crystal & space group & system & functional & result & experiment \\
\hline
Au2Al & P63/mmc & - & DFT-r2SCAN & N(E) within ~0.2 eV of E$_F$ 0.220 states/eV per atom & - \\
In3Sn4 & C2/m & - & OFR2 & N(E) within ~0.2 eV of E$_F$ 0.521 states/eV per atom & - \\
Ag3 Hf1 & P4/nmm, #129 & - & DFT-r2SCAN & N(E) within ~0.2 eV of E$_F$ 0.407 states/eV per atom & - \\
In2B2N3Sb & Imm2 & - & MS2 & N(E) within ~0.2 eV of E$_F$ 0.163 states/eV per atom & - \\
In2 Te1 & Fmm2, #42 & strained +5.4% in shear between [100] and [010] & PBEsol+D3(BJ) & N(E) within ~0.2 eV of E$_F$ 0.325 states/eV per atom; Fermi-surface average of v$_F$ 6.935 10⁵ m/s & - \\
As1 B1 Ti2 & Cmcm, #63 & constrained to the Zr$_2$BAs lattice & DFT (LDA) & N(E) within ~0.2 eV of E$_F$ 0.577 states/eV per atom & - \\
Au6 In1 Sn1 & P$\bar{6}$m2, #187 & - & LAK & N(E) within ~0.2 eV of E$_F$ 0.315 states/eV per atom & - \\
As2 Re1 Ti1 & Pmc2$_1$, #26 & - & WC & N(E) within ~0.2 eV of E$_F$ 0.544 states/eV per atom & - \\
Al1 Ni1 Ru2 & P4/mmm, #123 & - & PBEsol+SOC & N(E) within ~0.2 eV of E$_F$ 0.937 states/eV per atom & - \\
Al1 Mn2 V3 & P4/mmm, #123 & - & DFT-PBEsol & N(E) within ~0.2 eV of E$_F$ 0.809 states/eV per atom; modulus of rigidity (Hill average) 100.2 GPa; isotropic Young's modulus in the Voigt–Reuss–Hill (VRH) scheme 258.7 GPa; single-crystal elastic constant C11 409.2 GPa; single-crystal elastic constant C12 90.23 GPa; single-crystal elastic constant C13 154.5 GPa & - \\
C1 Co6 Hf2 & Fm$\bar{3}$m, #225 & non-spin-polarized & DFT (LDA) & N(E) within ~0.2 eV of E$_F$ 0.966 states/eV per atom & - \\
Hf1 Mo2 N2 V1 & Amm2, #38 & constrained to the TiVMo$_2$N$_2$ lattice & r2SCAN+SOC & N(E) within ~0.2 eV of E$_F$ 0.543 states/eV per atom & - \\
Co1 Pd3 & P6$_3$/mmc, #194 & - & mBEEF & N(E) within ~0.2 eV of E$_F$ 1.060 states/eV per atom; spin polarization P close to the Fermi level -74.72 %; max. atomic spin moment m$_s$ 2.271 μB & Co1 Pd3 (alloy, Fm-3m): ordered moment 2 μB (for Co, neutron diffuse scattering) \\
TiTaGe & I4/mmm & - & r2SCAN-L & N(E) within ~0.2 eV of E$_F$ 0.565 states/eV per atom & - \\
Au4 Mg3 Nb1 & P4/mmm, #123 & - & WC & N(E) within ~0.2 eV of E$_F$ 0.417 states/eV per atom & - \\
Ca1 Fe2 Si2 & I4/mmm, #139 & 2 GPa & DFT (LDA) & N(E) within ~0.2 eV of E$_F$ 0.980 states/eV per atom; spin polarization P close to the Fermi level -52.48 %; max. atomic spin moment m$_s$ 1.235 μB & - \\